Calculated properties

Crystal; Space group; Theory; Lowest optical phonon at the zone centre (negative if imaginary) [cm⁻¹]; Mean electronic relative permittivity; Long-wavelength refractive index (mean over directions); Birefringence (extraordinary less ordinary index); lab value
scheelite-type BaWO4; I41/a; PBEsol; 58.69; 3.548; 1.884; 0.003; refractive index = 1.84